DFT results

PET-OMat-S (machine-learned potential) run on silicon carbide (R-3m) finished: bulk modulus = 172 GPa; vs expt.: SiC (zinc-blende (B3, 3C), F-43m): bulk modulus = 221 GPa (powder, 300 K, in situ synchrotron XRD)
r²SCAN+rVV10 run on zirconium carbide (F-43m), in the SnC lattice finished: bulk modulus = 168 GPa; vs expt.: unstrained ZrC (Fm-3m): bulk modulus = 206 GPa (298 K)